Calculated properties

1. CaMg2I6, neutral vacancy on the I sublattice (V_I) (next to 3 Mg) in a sheet, 27-atom cell, from the pure elements: PET-OMat-S+D3(BJ) (machine-learned potential) defect formation energy 3.12 eV
2. In2GaAlO6 in R3, #146: SevenNet-0 (machine-learned potential) enthalpy of formation -1.97 eV per atom
3. PbBrI in P3m1, sheet, 1 layer: LDA (remark: doubtful) valence band maximum below the vacuum level 6.82 eV
4. IrPtGe2 (100) surface in Pmn21, #31, 7.4 Å film: r2SCAN+rVV10 vacuum work function 4.87 eV
5. Ba2FeNbO6 in P4/mmm: PBEsol (remark: not the ground state) a-axis lattice constant 3.984 Å, unit-cell parameter c 8.204 Å
6. SrSi2 in P4132, As substituting for Si, 1 in 16: r2SCAN substitutional energy -0.21 eV
7. Janus SnSSe in P3m1, sheet, 1 layer: RPBE+D3 (remark: doubtful) E_vac − E_CBM 4.89 eV
8. NbWAl6 in P4/mmm, #123, Al-site Zn (Zn_Al) (next to 8 Al and 4 W), 8.33% Zn: PBEsol average DOS within approximately ±0.4 eV of the Fermi level 0.329 states/eV per atom
9. CdZnO2 in R3m, (11-20) surface, 3.4 Å film: r2SCAN valence band maximum below the vacuum level 5.62 eV
10. trigonal Te in P3221, (0001) surface, 10.0 Å film: LAK vacuum work function 4.91 eV [experiment: Te (P3121): work function = 4.73 eV (thermal work function)]
11. ScInN2 in Pmmn, #59: PBEsol (remark: without LO-TO splitting) highest phonon wavenumber at q = 0 (without LO–TO splitting) 568 cm-1
12. tiemannite (mercury selenide), (110) slab, 13.0 Å film: PBEsol calculated smallest valence-to-conduction band gap at the same k-point 0.215 eV [experiment: bulk HgSe (F-43m): band gap = 0.0 eV (zero-gap material)]
13. full-Heusler TiFe2Sn, neutral vacancy on the Sn sublattice (V_Sn), 32-atom cell, from the pure elements: LDA (remark: doubtful: it includes the strain energy of another functional's geometry) defect formation energy 7.45 eV
14. Nb3CoNi7 in Cm, #8: MACE-MPA-0 (machine-learned potential) bulk modulus B0 215 GPa
15. PdAg2 in C2/m, (100) surface, 12.7 Å film: MACE-MPA-0 (machine-learned potential) surface energy 1.15 J/m^2
16. WTa2 (010) surface in Fmmm, #69, 9.2 Å film: EAM (force field) surface energy 2.16 J/m^2
17. B1 hafnium nitride (110) surface, 14.5 Å film: LDA (remark: doubtful: it includes the strain energy of another functional's geometry) surface energy 3.37 J/m^2
18. hcp ruthenium (10-10) surface in P63/mmc, #194, 9.3 Å film: AM05 (remark: doubtful: it includes the strain energy of another functional's geometry) surface energy 3.57 J/m^2
19. Pb4SeS3 in Pm-3m, #221: rVV10+SOC (remark: doubtful: the gap is so narrow that the bands may be crossed or inverted) calculated bandgap energy 0.02 eV
20. Ti2CN (10-10) surface in R-3m, #166, 5.2 Å film: PET-OMat-S (machine-learned potential) surface energy 3.32 J/m^2
21. InAlN2 in P3m1, neutral Al vacancy, 36-atom cell: PBE mean radial displacement of the defect's first coordination shell (positive outward) 0.388 Å, maximum host-atom displacement Δr_max 0.416 Å
22. TlGaSSe in P3m1, sheet, 2 layers: LDA cleavage energy 0.19 J/m^2
23. Hf3TiS4Se4 in P3m1, #156, neutral vacancy on the Se sublattice (V_Se) (site 3 of 4), 48-atom cell: PBE+D3(BJ) net spin magnetisation per cell 1.999 Bohr magnetons, largest local magnetic moment (spin contribution) 0.464 Bohr magnetons
24. WMo2 in Fmmm: PET-OMat-S (machine-learned potential) average volume per atom 15.9 A^3/atom
25. Cd2Al5 in I4/mmm, (100) surface, 5.9 Å film: PW91 (remark: doubtful: it includes the strain energy of another functional's geometry) surface energy 0.68 J/m^2
26. WMoO6 in P4cc, #103: PBE calculated largest energy gap near the Fermi level 0.862 eV, calculated energy gap between occupied and unoccupied states 0.862 eV
27. Al3PAs2 (100) surface in I-4m2, #119, 9.9 Å film: r2SCAN E_vac − E_CBM 4.61 eV
28. Pt2GeSi, (100) film, about 7 Å thick ({110} on the underlying tetragonal axes), with Sn for the outermost Ge: PBEsol average DOS within approximately ±0.2 eV of the Fermi level 0.339 states/eV per atom
29. NbWSe4 in P-6m2, #187, neutral vacancy on the W sublattice (V_W), 24-atom cell, from the pure elements: LDA (remark: doubtful: it includes the strain energy of another functional's geometry) defect formation energy 4.42 eV
30. InGaSbAs (11-20) surface in P3m1, #156, 8.5 Å film: LDA valence band maximum below the vacuum level 5.05 eV
31. zinc-blende gallium antimonide (110) surface in F-43m, #216, 8.6 Å film: PBE calculated bandgap energy 0.62 eV [experiment: bulk GaSb (zincblende, F-43m): band gap = 0.7 eV (300 K)]
32. pyrite iron(II) disulfide: HSE06 calculated largest energy gap near the Fermi level 1.849 eV, calculated energy gap between occupied and unoccupied states 1.849 eV